DFT results

* Ti-W-Ru compound TiWRu2 in #123, +3% biaxial strain parallel to (001): PET-OMAD-S (machine-learned potential) cell volume per atom 15 Å3/atom
* H2O in #20: r2SCAN+D3(BJ) cell volume per atom 8 Å3/atom [observed: volume = 8.13 Å³/atom (diffraction)]
* BiAlPAs in #25, at a pressure of 1 GPa: DFT-PBEsol cell volume per atom 27 Å3/atom
* ordered Ge0.25Si0.75O2 in #12, +0.5% biaxial strain parallel to (001): DFT-PBEsol cell volume per atom 8 Å3/atom
* PbSnPSb in #160: DFT-PBE cell volume per atom 34 Å3/atom
* Ga3Al3P5As in #156, +0.5% biaxial strain parallel to (0001): GFN1-xTB (tight binding) cell volume per atom 22 Å3/atom
* CoNi3Ag2Sn2 in Pm: DFT-PBEsol cell volume per atom 14 Å3/atom
* Sr2HfPbO6 (strontium hafnium lead oxide) in #83: MACE-MPA-0+D3(BJ) (machine-learned potential) cell volume per atom 14 Å3/atom
* K2ClI in Amm2: DFT (LDA) cell volume per atom 32 Å3/atom
* Li2PdIn in F-43m, -2% uniaxial strain along [111]: PET-OMat-S (machine-learned potential) cell volume per atom 16 Å3/atom
* rutile HfO2 in P42/mnm: DFT (LDA) cell volume per atom 12 Å3/atom [observed: HfO2 (P21/c): volume = 11.53 Å³/atom (diffraction)]
* V-Mn-Sn compound VMn2Sn in #40: MACE-MPA-0 (machine-learned potential) cell volume per atom 15 Å3/atom
* ordered Ge0.375Si0.625 in #38, -1% biaxial strain parallel to (100): Tersoff (force field) cell volume per atom 21 Å3/atom
* trigonal Te in #152, -1% biaxial strain parallel to (0001): DFT-PBEsol cell volume per atom 31 Å3/atom [observed: unstrained Te (P3121): volume = 33.94 Å³/atom (diffraction)]
* Sr2NbTiO6 (strontium niobium titanium oxide) in #123, +1.5% biaxial strain parallel to (100): rev-vdW-DF2 cell volume per atom 13 Å3/atom
* Fe-Co-Ni compound Fe2CoNi in #123: MACE-MPA-0 (machine-learned potential) cell volume per atom 12 Å3/atom
* Pb3C2Ge in #156: DFT-PBE cell volume per atom 24 Å3/atom
* LiLaP2O7 in #119: PET-OMAD-S (machine-learned potential) (remark: doubtful: it relaxed to a cell whose proportions differ from the given one's by over 8%) cell volume per atom 11 Å3/atom
* PtPdSi2 (platinum palladium silicide) in #31: PET-MAD-S 1.6 (machine-learned potential) cell volume per atom 15 Å3/atom
* C15 TiCo2: SevenNet-0 (machine-learned potential) cell volume per atom 12 Å3/atom [observed: volume = 12.55 Å³/atom (diffraction)]
* Al-Cu compound AlCu in #166: vdW-DF-cx cell volume per atom 13 Å3/atom [observed: AlCu (C2/m): volume = 14.03 Å³/atom (diffraction)]
* SnSi2Ge3 in #44, ε_[010] = -3%, uniaxial: SevenNet-l3i5 (machine-learned potential) cell volume per atom 24 Å3/atom
* W2MoSi6 in C222, -3% biaxial strain in the (010) plane: DFT-PBEsol cell volume per atom 13 Å3/atom
* ZnNiPCl in #119, at a pressure of 1.5 GPa: PET-OMAD-S (machine-learned potential) cell volume per atom 16 Å3/atom